Computed values

## CuPt-ordered AsGa₂P, under biaxial strain of +1.5% in the (11-20) plane, other dimensions fixed
PET-OMat-S (machine-learned potential) results
remark: without LO-TO splitting
highest zone-center phonon: 323 cm-1

## Ta₂WTiO₈ (tantalum tungsten titanium oxide) (Pm)
MACE-MPA-0 (machine-learned potential) results
remark: doubtful: it relaxed to a cell whose proportions differ from the given one's by over 8%; without LO-TO splitting
highest zone-center phonon: 676 cm-1

## Pt2CuAl (P4/mmm), +3.6% uniaxial strain along [001]
EAM (force field) results
remark: doubtful: it relaxed to a cell whose proportions differ from the given one's by over 8%; without LO-TO splitting
highest zone-center phonon: 295 cm-1

## ScGaAlN₃ (scandium gallium aluminum nitride) (P3m1)
PET-MAD-S 1.6 (machine-learned potential) results
remark: without LO-TO splitting
highest zone-center phonon: 741 cm-1

## TaW (Cmme)
GGA-PBEsol results
remark: without LO-TO splitting
highest zone-center phonon: 202 cm-1

## Al₃GaN₄ (aluminum gallium nitride) (Pm-3m)
GGA-PBEsol results
remark: without LO-TO splitting
highest zone-center phonon: 676 cm-1

## BaSrTi₂O₆ (barium strontium titanium oxide) (Amm2), -1.2% (001) biaxial strain
r²SCAN results
remark: without LO-TO splitting
highest zone-center phonon: 759 cm-1

## ZrS₂ (zirconium sulfide), freestanding sheet
GGA-PBEsol results
remark: without LO-TO splitting
highest zone-center phonon: 342 cm-1

## CdHgS2 (P3m1)
GGA-PBE results
remark: without LO-TO splitting
highest zone-center phonon: 274 cm-1

## ZrSnTe (P4/nmm), on the lattice of ZrGeTe
GGA-PBE results
remark: without LO-TO splitting
highest zone-center phonon: 241 cm-1

## MoS₂Se₂W, freestanding sheet, biaxial strain ε∥ = +3.2%
GFN1-xTB (tight binding) results
remark: without LO-TO splitting
highest zone-center phonon: 385 cm-1

## B3 AlSb
GGA-PBE results
remark: without LO-TO splitting
highest zone-center phonon: 305 cm-1
measured: highest zone-centre phonon 319 cm⁻¹ (infrared reststrahlen reflectivity)